{"formula": "Pt2Zr", "sg": "Immm", "case": "on the lattice of NbPt2", "xc": "HSEsol", "remark": "without LO-TO splitting", "highest Γ-point phonon frequency [cm^-1]": 220}
{"formula": "Sc2CH2", "sg": "P-3m1", "xc": "rMS-RPBEl", "density of states N(E) averaged over approximately EF ± 0.2 eV [states/eV per atom]": 0.116}
{"formula": "Sn5Mg", "sg": "P-62m", "case": "+2.25% uniaxial strain along [0001], other dimensions held", "xc": "OFR2", "density of states N(E) averaged over approximately EF ± 0.2 eV [states/eV per atom]": 0.505}
{"formula": "Co3Si", "sg": "P63/mmc", "case": "+2% biaxial strain in the (10-10) plane", "xc": "r²SCAN", "volume per atom [Å^3/atom]": 10.4}
{"formula": "ZrNbN", "sg": "P4/nmm", "xc": "AM05", "volume per atom [Å^3/atom]": 14.4}
{"formula": "zinc-blende BeS", "sg": "F-43m", "case": "+0.75% biaxial strain in the (110) plane", "xc": "SevenNet-0+D3(BJ) (machine-learned potential)", "volume per atom [Å^3/atom]": 14.1}
{"formula": "Al4GeO8", "sg": "C2/m", "case": "-2% uniaxial strain along [100]", "xc": "r²SCAN", "distance from aluminum to the furthest atom in its first coordination sphere [Å]": 1.982, "mean transverse strain ε_trans [%]": 0.502}
{"formula": "Ti4ZrN4", "sg": "I4/m", "case": "-4.5% biaxial strain in the (001) plane", "xc": "r²SCAN", "volume per atom [Å^3/atom]": 10.5}
{"formula": "AlSiS", "sg": "R-3m", "case": "+1.5% biaxial strain in the (0001) plane, other dimensions held", "xc": "DD-PBE0", "calculated electronic band gap [eV]": 1.92}
{"formula": "CMo2", "sg": "P-3m1", "case": "+1.5% biaxial strain in the (10-10) plane", "xc": "WC", "volume per atom [Å^3/atom]": 12.6}
{"formula": "Zn2Au2Ba", "sg": "I4/mmm", "xc": "r²SCAN", "enthalpy of formation [eV per atom]": -0.54}
{"formula": "Cd5SSe3Te", "sg": "R3m", "case": "-2.4% uniaxial strain along [11-20]", "xc": "r²SCAN", "mean transverse strain ε_trans [%]": 0.826}
{"formula": "hexagonal CoMnGe", "sg": "P6_3/mmc", "case": "+3% uniaxial strain along [11-20]", "xc": "LDA", "density of states N(E) averaged over approximately EF ± 0.2 eV [states/eV per atom]": 0.900, "degree of spin polarisation around EF [%]": -13.91, "max. atomic spin moment ms [Bohr magnetons]": 2.639, "E_strained − E_unstrained [meV/atom]": 8.112, "stress along the uniaxial loading direction (positive for tension) [GPa]": 7.432, "experiment": "CoMnGe (hexagonal Ni2In-type, P63/mmc): ordered moment = 2.4 μB (for Mn, NMR)"}
{"formula": "Zn2Mg2S3Se", "sg": "Pm", "xc": "r2SCAN0", "calculated minimum direct energy gap [eV]": 4.414}
{"formula": "MnVCs2F6", "sg": "Fm-3m", "case": "on the lattice of Rb2VMnF6", "xc": "HSE06", "average distance from each atom to its closest neighbor [Å]": 2.279, "average nearest-neighbor distance at the 12-coordinate Cs site [Å]": 2.990}
{"formula": "Ag4Nb", "sg": "I4/m", "xc": "HSE06", "calculated electronic band gap [eV]": 0.00}
{"formula": "Ge3SnC4", "sg": "Pm", "xc": "r²SCAN", "remark": "without LO-TO splitting", "highest Γ-point phonon frequency [cm^-1]": 1094}
{"formula": "AgAlS2 (silver thioaluminate)", "sg": "R-3m", "xc": "HSE06", "calculated minimum direct energy gap [eV]": 3.230, "experiment": "AgAlS2 (chalcopyrite, I-42d): band gap = 3.13 eV"}
{"formula": "ZnBaSi3", "sg": "I-4m2", "xc": "HSE06", "frequency of the lowest Γ-point optical mode (negative values denote imaginary frequencies) [cm^-1]": 114.4}
{"formula": "θ-Al2O3", "sg": "C2/m", "case": "-1% biaxial strain in the (001) plane", "xc": "PBEsol", "E_strained − E_unstrained [meV/atom]": 2.231, "mean in-plane stress (negative in compression) [GPa]": -3.781}
{"formula": "Mg4S2SeTe", "sg": "Cm", "xc": "LDA", "remark": "doubtful: it includes the strain energy of another functional's geometry", "enthalpy of formation [eV per atom]": -1.24}
{"formula": "PdSrCl4", "sg": "I4/mcm", "xc": "PET-OMat-S+D3(BJ) (machine-learned potential)", "K0 [GPa]": 39}
{"formula": "FeCrV2", "sg": "Fm-3m", "xc": "vdW-DF", "calculated electronic band gap [eV]": 0.00}
{"formula": "VCu2LiS3Se", "sg": "Cm", "xc": "HSE06", "average distance from Cu to its 6 nearest neighbors [Å]": 2.470, "average distance from Li to its 6 nearest neighbors [Å]": 2.665}
{"formula": "Pt5Ag3", "sg": "Amm2", "xc": "HSE06", "frequency of the lowest Γ-point optical mode (negative values denote imaginary frequencies) [cm^-1]": 47.07}
{"formula": "Ru2C", "sg": "Pnnm", "xc": "MACE-MPA-0 (machine-learned potential)", "remark": "doubtful: it relaxed to a cell whose proportions differ from the given one's by over 8%; without LO-TO splitting", "highest Γ-point phonon frequency [cm^-1]": 476}
{"formula": "CoFe2", "sg": "P-3m1", "xc": "PBEsol+DMFT", "maximum PM-phase persistent d-shell moment [Bohr magnetons]": 2.277, "largest instantaneous d-shell magnetic moment [Bohr magnetons]": 2.597}
{"formula": "RuNbTa", "sg": "I4mm", "xc": "PBEsol", "density of states N(E) averaged over approximately EF ± 0.2 eV [states/eV per atom]": 0.920, "Fermi-surface average of vF [10⁵ m/s]": 3.911, "VRH shear modulus G [GPa]": 66.50, "isotropic Young's modulus in the Voigt–Reuss–Hill (VRH) scheme [GPa]": 182.8, "elastic tensor component C11 [GPa]": 307.2, "elastic tensor component C12 [GPa]": 258.5}
{"formula": "PtScLiSi", "sg": "F-43m", "case": "+1% biaxial strain in the (001) plane", "xc": "SevenNet-l3i5 (machine-learned potential)", "volume per atom [Å^3/atom]": 15.1}
{"formula": "Zn4GeSe5", "sg": "I4", "xc": "PET-OMAD-S (machine-learned potential)", "elastic tensor component C44 [GPa]": 21.60, "Hill-averaged Poisson ratio": 0.285, "longitudinal sound velocity vl (polycrystalline) [km s⁻¹]": 4.059, "aggregate shear-wave velocity VS [km s⁻¹]": 2.227, "Debye characteristic temperature from elastic data [K]": 272.1}
{"formula": "RhRuZr2", "sg": "Fm-3m", "xc": "r²SCAN", "density of states N(E) averaged over approximately EF ± 0.2 eV [states/eV per atom]": 0.738, "Fermi-surface average of vF [10⁵ m/s]": 4.007, "Drude ħω_p (rms average over x, y and z) [eV]": 5.174, "ρ0λ averaged over transport directions [10⁻¹⁶ Ω m²]": 9.336}
{"formula": "Al2Ru", "sg": "P4/mmm", "xc": "PBEsol+DMFT", "maximum PM-phase persistent d-shell moment [Bohr magnetons]": 0.017, "largest instantaneous d-shell magnetic moment [Bohr magnetons]": 1.367, "quasiparticle mass enhancement 1/Z": 1.075}